First-principles data

HgCd3S2Se2 (space group Pmm2, orthorhombic) was studied in r2SCAN+D3(BJ), where its directionally averaged hole effective mass (harmonic mean) equals 0.238 mₑ.
Within PET-OMat-S (machine-learned potential), Na2TaNbO6 (space group Fm-3m) (at 12 GPa) is found to have a mean atomic volume of 12.0 Å3/atom.
Within PBE, Pt3PdGeSi3 (space group Pm, monoclinic) (at 16 GPa) is found to have a density of states N(E) averaged over approximately EF ± 0.2 eV of 0.229 states/eV per atom.
KScSn2O6 (space group Amm2, orthorhombic) was studied in SevenNet-0+D3(BJ) (machine-learned potential), where its mean atomic volume equals 13.5 Å3/atom.
Within PBE, MnFePtNi5 (space group Imma, orthorhombic) is found to have a calculated energy band gap of 0.00 eV.
Within PBE+U, Mg3NiAs2O9 (space group C2/m, monoclinic) is found to have a cell length a of 10.47 Å, a lattice constant b of 8.342 Å, a lattice parameter c of 9.849 Å and an angle β between the conventional lattice vectors a and c of 120.0 deg.
KInS2 (space group R-3m, rhombohedral) ((0001) biaxial strain, ε = +1.5%) was studied in PBE, where its calculated energy band gap equals 1.96 eV.
HfTaCSi (space group R3m, rhombohedral) ((0001) biaxial strain, ε = +2.4%) was studied in PBE, where its mean atomic volume equals 15.1 Å3/atom.
Bi2TiWO8 (space group C2, monoclinic) was studied in WC (remark: doubtful: it includes the strain energy of another functional's geometry), where its formation enthalpy equals -2.06 eV per atom.
Within LDA, TaPI (space group P3m1, trigonal) (remark: doubtful: it includes the strain energy of another functional's geometry) is found to have an energy measured from that of the P-6m2 ordering with an unlike-pair fraction of 30% of -207.6 meV atom⁻¹.
Within LDA, CuAu-I ordered In0.5Ga0.5As (uniaxially strained by +2% along [110]) (remark: doubtful: it includes the strain energy of another functional's geometry) is found to have a strain energy per atom of 3.664 meV atom⁻¹.
ordered HgS0.5Se0.5 (space group P3m1, trigonal) ((0001) biaxial strain, ε = -2.25%) was studied in PBE, where its cell length a equals 4.238 Å, its lattice parameter c equals 7.236 Å, its density ρ equals 7.556 g/cm³, its mean nearest-neighbour distance equals 2.607 Å, its shortest Se nearest-neighbour distance equals 2.673 Å and its maximum first-shell Se–neighbour separation r_max equals 2.698 Å.
Within PBE, Ca4PBiO (space group I4mm) (+0.5% biaxial strain in the (100) plane) is found to have a strain energy per atom of 0.392 meV atom⁻¹ and a mean in-plane normal stress in the tension-positive convention of 0.503 GPa.
NaCuSe (space group P4/nmm, tetragonal) ((110) biaxial strain, ε = +2.4%) was studied in PBE+D3(BJ)+U, where its frequency of the lowest Γ-point optical mode (negative values denote imaginary frequencies) equals 63.42 1/cm.
Within PBE, Ag3Co3Sn2 (space group R3m, rhombohedral) (treated as non-magnetic) is found to have a mean atomic volume of 15.7 Å3/atom.
Within HSEsol, grattarolaite (Fe3PO7) (space group R3m, rhombohedral) ((0001) biaxial strain, ε = -2.25%) (remark: not the ground state) is found to have a net magnetic moment μ of 1.36 μB/atom.
VMnAl2B2 (space group Amm2) was studied in PBEsol, where its cell length a equals 2.958 Å, its lattice constant b equals 3.025 Å, its lattice parameter c equals 13.80 Å, its density ρ equals 4.881 g/cm³, its mean nearest-neighbour distance equals 2.043 Å and its shortest B nearest-neighbour distance equals 1.725 Å.
Within PBEsol, Co2RhAl3 (space group P4/mmm, tetragonal) is found to have a net magnetic moment μ of 0.00 μB/atom.
A nanosheet of CdI2 (cadmium iodide) (in-plane strain: +4%, biaxial) was studied in r2SCAN (remark: without LO-TO splitting), where its top zone-centre optical mode equals 133 1/cm.
cubic tungsten trioxide ((001) biaxial strain, ε = -0.5%) was studied in PET-OMat-S (machine-learned potential), where its mean atomic volume equals 14.2 Å3/atom. When unstrained WO3 (P21/c) is measured, the volume is 13.24 Å³/atom (diffraction).
Within PBE, ZrRuN2 (space group R-3m) (-2% biaxial strain in the (0001) plane) is found to have a mean atomic volume of 10.4 Å3/atom.
Within r2SCAN+D4, wurtzite gallium phosphide is found to have a mean atomic volume of 20.0 Å3/atom. As measured, GaP (F-43m) has a volume of 20.24 Å³/atom (diffraction).
InAsS2 (space group P-6m2, hexagonal) was studied in PBE (remark: without LO-TO splitting), where its top zone-centre optical mode equals 301 1/cm.
1T-HfS2 (space group P-3m1) was studied in optB88-vdW (remark: without LO-TO splitting), where its top zone-centre optical mode equals 331 1/cm. In the lab, HfS2 (P-3m1) shows a highest zone-centre phonon of 336 cm⁻¹ (single crystal, Raman scattering).